Simulation summary

tetragonal niobium arsenide (NbAs) in No. 109 by DFT-PBE (remark: doubtful: the k-mesh, or the interpolation on it, may be too coarse; without LO-TO splitting) → highest Γ-point phonon frequency 258 cm-1 [expt.: highest zone-centre phonon 268 cm⁻¹ (at room temperature, by Raman spectroscopy, on a single crystal)]
Y4Pd4AlBi in P4/m by PW91 (remark: without LO-TO splitting) → highest Γ-point phonon frequency 194 cm-1
rhombohedral BaSnPCl in No. 160 by PET-OMat-S (machine-learned potential) (remark: without LO-TO splitting) → highest Γ-point phonon frequency 242 cm-1
tetragonal Co-Pt-Al compound CoPtAl2 in No. 123 by PET-OMat-S (machine-learned potential) (remark: without LO-TO splitting) → highest Γ-point phonon frequency 406 cm-1
TiAs in Fm-3m, -1.5% biaxial strain in the (001) plane by PET-OMat-S (machine-learned potential) (remark: without LO-TO splitting) → highest Γ-point phonon frequency 283 cm-1
tetragonal Th-Zn compound Th2Zn in No. 140 by DFT-r2SCAN (remark: without LO-TO splitting) → highest Γ-point phonon frequency 155 cm-1
SiC3 in P-4m2 by DFT (LDA) (remark: without LO-TO splitting) → highest Γ-point phonon frequency 1062 cm-1
Ga2AlB2N5 in Imm2 by rVV10 (remark: without LO-TO splitting) → highest Γ-point phonon frequency 966 cm-1
orthorhombic strontium zirconium tin oxide (Sr2ZrSnO6) in No. 53 by SevenNet-l3i5 (machine-learned potential) (remark: without LO-TO splitting) → highest Γ-point phonon frequency 790 cm-1
trigonal yttrium indium nitride (YIn2N3) in No. 164 by r2SCAN+rVV10 (remark: without LO-TO splitting) → highest Γ-point phonon frequency 586 cm-1
cadmoselite (CdSe), uniaxial strain ∥ [0001]: +3%, transverse dimensions constant by optB88-vdW (remark: without LO-TO splitting) → highest Γ-point phonon frequency 169 cm-1
tetragonal PbTiO3 in No. 99, +2.4% equibiaxial strain in (001), other strain components zero by DFT-PBEsol (remark: without LO-TO splitting) → highest Γ-point phonon frequency 666 cm-1 [expt.: unstrained PbTiO3 (tetragonal perovskite, P4mm): highest zone-centre phonon 626.8 cm⁻¹ (ceramic, 300 K, unpolarised Raman)]
ThGa2 in P6/mmm, +1.5% biaxial strain in the (0001) plane by DFT-r2SCAN (remark: without LO-TO splitting) → highest Γ-point phonon frequency 247 cm-1
tetragonal strontium manganese chromium oxide (Sr2MnCrO6) in No. 123 by PET-OMat-S (machine-learned potential) (remark: without LO-TO splitting) → highest Γ-point phonon frequency 524 cm-1
zincblende Si0.5Ge0.5, +2.25% shear deformation between [110] and [001] by AM05 (remark: without LO-TO splitting) → highest Γ-point phonon frequency 416 cm-1 [expt.: Si0.5Ge0.5 (diamond-type random alloy, Fd-3m): highest zone-centre phonon 490 cm⁻¹ (film, 300 K, Raman scattering)]
tetragonal KLi2AsO4 in No. 121 by SevenNet-l3i5 (machine-learned potential) (remark: without LO-TO splitting) → highest Γ-point phonon frequency 748 cm-1
orthorhombic GaAlB2As4 in No. 25 by rVV10 (remark: without LO-TO splitting) → highest Γ-point phonon frequency 754 cm-1
CoNi5Cu2Al8 in Cmmm by PET-OMat-S (machine-learned potential) (remark: without LO-TO splitting) → highest Γ-point phonon frequency 353 cm-1
tetragonal strontium hafnium zirconium oxide (Sr2HfZrO6) in No. 99 by SevenNet-0 (machine-learned potential) (remark: without LO-TO splitting) → highest Γ-point phonon frequency 808 cm-1
orthorhombic hafnium tin oxide (Hf2SnO6) in No. 71 by DFT-r2SCAN (remark: without LO-TO splitting) → highest Γ-point phonon frequency 675 cm-1
hexagonal ScV2N2Br in No. 187 by DFT-PBEsol (remark: without LO-TO splitting) → highest Γ-point phonon frequency 532 cm-1
trigonal WMoS2Se2 in No. 156, (0001) plane strained biaxially by +1.5% by GFN1-xTB (tight binding) (remark: without LO-TO splitting) → highest Γ-point phonon frequency 407 cm-1
tetragonal ScBiO2Te in No. 107 by PET-OMAD-S (machine-learned potential) (remark: without LO-TO splitting) → highest Γ-point phonon frequency 466 cm-1
LuCu2Tl in Fm-3m by DFT-PBEsol (remark: without LO-TO splitting) → highest Γ-point phonon frequency 156 cm-1
trigonal GeSi2 in No. 164, (0001) plane strained biaxially by -2% by DFT-PBEsol (remark: without LO-TO splitting) → highest Γ-point phonon frequency 502 cm-1
rhombohedral ordered RuGe0.25Si0.75 in No. 146 by optB88-vdW (remark: without LO-TO splitting) → highest Γ-point phonon frequency 422 cm-1
platinum telluride (PtTe), freestanding sheet by rev-vdW-DF2 (remark: without LO-TO splitting) → highest Γ-point phonon frequency 164 cm-1
rocksalt TiN in No. 225, +1.5% equibiaxial strain in (110), other strain components zero by MEAM (force field) (remark: without LO-TO splitting) → highest Γ-point phonon frequency 530 cm-1
rutile SnO2 in No. 136, (001) plane strained biaxially by -1% by MACE-MPA-0 (machine-learned potential) (remark: without LO-TO splitting) → highest Γ-point phonon frequency 724 cm-1 [expt.: unstrained SnO2 (rutile, P42/mnm): highest zone-centre phonon 779.5 cm⁻¹ (powder, 80 K, Raman spectroscopy)]
tetragonal yttrium scandium gallium nitride (Y2Sc5GaN8) in No. 123, (001) plane strained biaxially by -1% by SevenNet-l3i5 (machine-learned potential) (remark: without LO-TO splitting) → highest Γ-point phonon frequency 622 cm-1
AuAsZr2O6 in P4/mmm by MACE-MPA-0 (machine-learned potential) (remark: without LO-TO splitting) → highest Γ-point phonon frequency 698 cm-1
rhombohedral bismuth arsenide (BiAs) in No. 160 by DFT (LDA) (remark: without LO-TO splitting) → highest Γ-point phonon frequency 144 cm-1